Task: estimate the PBE+D3(BJ) result for SeTeW (space group P63mc).
Answer: lattice parameter a 3.382 Å, cell parameter along the c axis 13.21 Å, theoretical density 9.912 g/cm3 and nearest-neighbor distance averaged over all atoms 2.601 Å

Task: estimate the LDA result for PtSn4 (space group Ccce) (-0.75% biaxial strain parallel to (001)).
Answer: lattice parameter a 6.329 Å, b-axis lattice constant 11.20 Å, cell parameter along the c axis 6.407 Å, theoretical density 9.794 g/cm3, nearest-neighbor distance averaged over all atoms 2.768 Å and shortest Pt–neighbor distance in the first coordination shell 2.768 Å
In the lab, PtSn4 (Ccce) shows a = 6.404, b = 11.309, c = 6.365 Å (single crystal, 100 K, single-crystal X-ray diffraction, on the paper's own axes).

Task: estimate the PBE result for ordered AlP0.25As0.5Sb0.25 (space group Amm2).
Answer: lattice parameter a 4.099 Å, b-axis lattice constant 8.208 Å, cell parameter along the c axis 11.59 Å, theoretical density 3.496 g/cm3 and nearest-neighbor distance averaged over all atoms 2.463 Å

Q: What does PBEsol give for InO3Sc (space group P63/mmc) (pressurized to 4.5 GPa)?
A: The lattice parameter a is 3.457 Å, the cell parameter along the c axis is 12.06 Å, the theoretical density is 5.529 g/cm3, the nearest-neighbor distance averaged over all atoms is 2.085 Å, the shortest O–neighbor distance in the first coordination shell is 1.996 Å and the longest O bond length in the first coordination shell is 2.186 Å.

Task: estimate the LDA result for YScTa2O8 (space group P2) (+1.5% uniaxial strain along [100]).
Answer: lattice parameter a 5.038 Å, b-axis lattice constant 5.391 Å, cell parameter along the c axis 5.109 Å, theoretical density 7.495 g/cm3, nearest-neighbor distance averaged over all atoms 1.956 Å and shortest Y–neighbor distance in the first coordination shell 2.204 Å

Task: estimate the PBE result for FeNNi (space group P4/mmm) (+1.5% biaxial strain parallel to (001)).
Answer: lattice parameter a 2.847 Å, cell parameter along the c axis 3.697 Å, theoretical density 7.121 g/cm3, nearest-neighbor distance averaged over all atoms 1.904 Å, shortest Ni–neighbor distance in the first coordination shell 1.849 Å and longest Ni bond length in the first coordination shell 1.849 Å
In experiments on unstrained FeNNi (filled-up AuCu I type (tP3), P4/mmm), a = 2.83, c = 3.713 Å.

Task: estimate the PBEsol result for ordered Cd0.8Hg0.2Te (space group I-4) (+2% biaxial strain parallel to (001)).
Answer: lattice parameter a 10.47 Å, cell parameter along the c axis 6.313 Å, theoretical density 6.180 g/cm3, nearest-neighbor distance averaged over all atoms 2.822 Å, shortest Cd–neighbor distance in the first coordination shell 2.821 Å and longest Cd bond length in the first coordination shell 2.823 Å

Task: estimate the PBE result for AlAsBrCu (space group I212121) (-0.8% biaxial strain parallel to (001)).
Answer: lattice parameter a 5.861 Å, b-axis lattice constant 6.059 Å, theoretical density 3.985 g/cm3, nearest-neighbor distance averaged over all atoms 2.381 Å, shortest Al–neighbor distance in the first coordination shell 2.398 Å and longest Al bond length in the first coordination shell 2.528 Å

Task: estimate the PBEsol result for AgCl6Li5 (space group P-3m1) (uniaxially strained by -1.5% along [1-100]).
Answer: lattice parameter a 3.578 Å, cell parameter along the c axis 18.06 Å, theoretical density 2.918 g/cm3, nearest-neighbor distance averaged over all atoms 2.533 Å, shortest Cl–neighbor distance in the first coordination shell 2.512 Å and mean transverse strain ε_trans 0.420 %

Q: What does PBE give for a sheet of NbSn3S8?
A: The lattice parameter a is 7.381 Å, the nearest-neighbor distance averaged over all atoms is 2.540 Å, the distance between the outermost atomic planes is 2.972 Å, the shortest Nb–neighbor distance in the first coordination shell is 2.499 Å and the longest Nb bond length in the first coordination shell is 2.499 Å.

Task: estimate the rev-vdW-DF2 result for C3Pb2Si3Sn2 (space group P3m1).
Answer: lattice parameter a 3.242 Å, cell parameter along the c axis 20.62 Å, theoretical density 6.830 g/cm3 and nearest-neighbor distance averaged over all atoms 2.187 Å

Task: estimate the r2SCAN result for InLiO (space group C2/m) (pressurized to 4 GPa).
Answer: lattice parameter a 6.196 Å, b-axis lattice constant 7.057 Å, cell parameter along the c axis 8.426 Å, theoretical density 4.969 g/cm3, nearest-neighbor distance averaged over all atoms 1.970 Å and shortest In–neighbor distance in the first coordination shell 2.048 Å

Task: estimate the r2SCAN result for Mo2W5 (space group Fmmm) (uniaxially strained by +3.6% along [010]).
Answer: lattice parameter a 3.137 Å, b-axis lattice constant 4.640 Å, cell parameter along the c axis 30.94 Å, theoretical density 16.39 g/cm3, nearest-neighbor distance averaged over all atoms 2.708 Å and shortest W–neighbor distance in the first coordination shell 2.704 Å

Task: estimate the PBEsol result for Cu3Ni (space group Cmmm).
Answer: lattice parameter a 2.642 Å, b-axis lattice constant 4.098 Å, cell parameter along the c axis 8.209 Å, theoretical density 9.316 g/cm3 and nearest-neighbor distance averaged over all atoms 2.423 Å

Q: What does PBE give for TiMo2C3 (space group P-6m2) (+1.5% biaxial strain in the (0001) plane)?
A: The lattice parameter a is 2.988 Å, the cell parameter along the c axis is 16.68 Å, the theoretical density is 7.103 g/cm3, the nearest-neighbor distance averaged over all atoms is 2.191 Å, the shortest Mo–neighbor distance in the first coordination shell is 2.167 Å and the longest Mo bond length in the first coordination shell is 2.238 Å.

Task: estimate the PBE result for Au3Pd2Pt2Rh (space group P2/m) (-1% biaxial strain parallel to (001)).
Answer: lattice parameter a 4.889 Å, b-axis lattice constant 2.800 Å, cell parameter along the c axis 9.494 Å, theoretical density 16.83 g/cm3, nearest-neighbor distance averaged over all atoms 2.782 Å and shortest Au–neighbor distance in the first coordination shell 2.800 Å

Q: What does PBE give for C2Hf4N3Zr (space group Imm2) (-0.5% biaxial strain parallel to (001))?
A: The lattice parameter a is 3.248 Å, the b-axis lattice constant is 4.566 Å, the cell parameter along the c axis is 16.34 Å, the theoretical density is 11.94 g/cm3, the nearest-neighbor distance averaged over all atoms is 2.266 Å and the shortest Zr–neighbor distance in the first coordination shell is 2.283 Å.

Task: estimate the PBE+D3(BJ) result for InSbSeTe2 (space group R3m) (uniaxially strained by +0.75% along [1-100]).
Answer: lattice parameter a 4.207 Å, cell parameter along the c axis 28.49 Å, theoretical density 6.541 g/cm3, nearest-neighbor distance averaged over all atoms 2.900 Å, shortest In–neighbor distance in the first coordination shell 2.754 Å and longest In bond length in the first coordination shell 3.085 Å

Q: What does PBEsol give for ordered SrZr0.5Ti0.5O3 (space group I4/m)?
A: The lattice parameter a is 5.619 Å, the cell parameter along the c axis is 8.084 Å, the theoretical density is 5.340 g/cm3 and the nearest-neighbor distance averaged over all atoms is 2.099 Å.

Q: What does PBE+U give for EuZn3Si3 (space group P63/mmc)?
A: The lattice parameter a is 4.264 Å and the cell parameter along the c axis is 18.72 Å.

Q: What does PBE give for Mn3Co3Pt2 (space group P4mm) (remark: not the ground state)?
A: The lattice parameter a is 3.786 Å, the cell parameter along the c axis is 7.450 Å, the theoretical density is 11.38 g/cm3, the nearest-neighbor distance averaged over all atoms is 2.574 Å, the shortest Mn–neighbor distance in the first coordination shell is 2.595 Å and the longest Mn bond length in the first coordination shell is 2.819 Å.

Q: What does PBEsol give for CN2NbTa2 (space group P3m1)?
A: The lattice parameter a is 2.961 Å, the cell parameter along the c axis is 8.572 Å, the theoretical density is 12.63 g/cm3 and the nearest-neighbor distance averaged over all atoms is 2.211 Å.

Q: What does PBE give for GaNi2Ru (space group Fm-3m)?
A: The lattice parameter a is 5.859 Å, the theoretical density is 9.519 g/cm3, the nearest-neighbor distance averaged over all atoms is 2.537 Å, the shortest Ga–neighbor distance in the first coordination shell is 2.537 Å and the longest Ga bond length in the first coordination shell is 2.537 Å.

Q: What does PBE+D3(BJ) give for CuO (cupric oxide) (space group P63/mmc) (pressurized to 0.5 GPa)?
A: The lattice parameter a is 3.204 Å, the cell parameter along the c axis is 16.78 Å, the theoretical density is 5.313 g/cm3, the nearest-neighbor distance averaged over all atoms is 1.850 Å, the shortest O–neighbor distance in the first coordination shell is 1.850 Å and the longest O bond length in the first coordination shell is 1.851 Å.
Experimentally, CuO (tenorite, C2/c) at ambient pressure has a density of 6.509 g/cm³ (299 K, X-ray density).